Simulation summary

When In4P3Cl3 (Cm) is calculated with PBEsol, the volume is 25.6 Å³ per atom.

When CsBa2PI2 (P-6m2) is calculated with SevenNet-l3i5 (machine-learned potential), the volume is 46.0 Å³ per atom.

When Zn3S2Se (P3m1) (+1.2% biaxial strain parallel to (11-20)) is calculated with Stillinger-Weber (force field), the volume is 21.1 Å³ per atom.

When Cd3ZnS4 (Pm) is calculated with Stillinger-Weber (force field), the volume is 23.5 Å³ per atom.

We ran PET-OMat-S (machine-learned potential) on AlScIn2N4 (Cm) and found that its volume is 14.2 Å³ per atom.

We ran PBEsol on zinc-blende ZnS (F-43m) (+1% biaxial strain in the (111) plane) and found that its volume is 19.5 Å³ per atom. In experiments on unstrained ZnS (F-43m), the volume is 19.78 Å³/atom (diffraction).

When Al2In2BN5 (R3m) (pressurized to 6 GPa) is calculated with PBE, the volume is 11.4 Å³ per atom.

We ran PBE on NaRbHI (P4mm) (under uniaxial strain of +1% in the [001] direction) and found that its volume is 35.4 Å³ per atom.

We ran SevenNet-0 (machine-learned potential) on Al2Co (P-3m1) (pressurized to 4 GPa) and found that its volume is 13.4 Å³ per atom.

When Zn3CdMg2O6 (Cm) is calculated with r2SCAN, the volume is 12.5 Å³ per atom.

When MgCdPb2O4 (I4mm) (+1.6% biaxial strain in the (001) plane) is calculated with rVV10, the volume is 18.5 Å³ per atom.

We ran PET-OMAD-S+D3(BJ) (machine-learned potential) on InScN2 (R-3m) and found that its volume is 11.6 Å³ per atom.

When ZrGe2SiO8 (Immm) is calculated with SevenNet-l3i5+D3(BJ) (machine-learned potential), the volume is 10.0 Å³ per atom.

We ran PET-OMat-S (machine-learned potential) on Cu6WTa (P4/mmm) and found that its volume is 13.6 Å³ per atom.

We ran AM05 on KNbO3 (Amm2) and found that its volume is 12.9 Å³ per atom. Experimentally, KNbO3 (Amm2) has a volume of 12.94 Å³/atom (diffraction).

We ran rigid-ion Morse (force field) on ZnMgO2 (R-3m) (under uniaxial strain of -1.6% in the [1-100] direction) and found that its volume is 9.2 Å³ per atom.

When brizziite (NaSbO3) is calculated with PBEsol, the volume is 13.2 Å³ per atom. Experimentally, it has a volume of 12.92 Å³/atom (diffraction).

We ran r2SCAN on Ge2BiSb3Te8 (Cm) (pressurized to 3 GPa) and found that its volume is 28.9 Å³ per atom.

We ran LDA on ZrTaAlC (P3m1) and found that its volume is 15.1 Å³ per atom.

We ran revPBE+D3 on GaInN2 (R3m) (+2.25% biaxial strain parallel to (0001)) and found that its volume is 14.3 Å³ per atom.

We ran PBE on ScLaO3 (P3m1) (pressurized to 4 GPa) and found that its volume is 13.7 Å³ per atom. As measured, ScLaO3 (Pnma) at ambient pressure has a volume of 13.31 Å³/atom (diffraction).

When SbAs (R3m) is calculated with MACE-MPA-0 (machine-learned potential) (remark: doubtful: it relaxed to a cell whose proportions differ from the given one's by over 8%), the volume is 27.3 Å³ per atom. In the lab, SbAs (R-3m) shows a volume of 25.35 Å³/atom (diffraction).

We ran r2SCAN on CdS (P3m1) and found that its volume is 25.4 Å³ per atom. When CdS (F-43m) is measured, the volume is 24.81 Å³/atom (diffraction).

When AlZnScO4 (R3m) (-1% biaxial strain parallel to (0001)) is calculated with rigid-ion Morse (force field), the volume is 10.6 Å³ per atom.

When NiSnPF (P4/mmm) is calculated with CHGNet 0.3.0 (machine-learned potential), the volume is 17.0 Å³ per atom.

We ran r2SCAN+rVV10 on TiPBr (P-6m2) (-1.5% biaxial strain parallel to (0001)) and found that its volume is 22.5 Å³ per atom.

We ran r2SCAN on simple cubic Bi and found that its volume is 34.5 Å³ per atom. In experiments on Bi (R-3m), the volume is 35.38 Å³/atom (diffraction).

When bcc In is calculated with SevenNet-l3i5 (machine-learned potential), the volume is 27.8 Å³ per atom. When In (I4/mmm) is measured, the volume is 25.49 Å³/atom (diffraction).

When VRu3O6 (R3) is calculated with CHGNet 0.3.0 (machine-learned potential), the volume is 10.6 Å³ per atom.

We ran PBEsol on PbPTe3 (P2_1/c) and found that its volume is 30.3 Å³ per atom.

We ran r2SCAN on cubic BiRb3 (under uniaxial strain of +1.5% in the [111] direction) and found that its volume is 46.1 Å³ per atom.

When Sn3Sr2BaO6 (C2) (-1.2% biaxial strain parallel to (001)) is calculated with LDA, the volume is 16.5 Å³ per atom.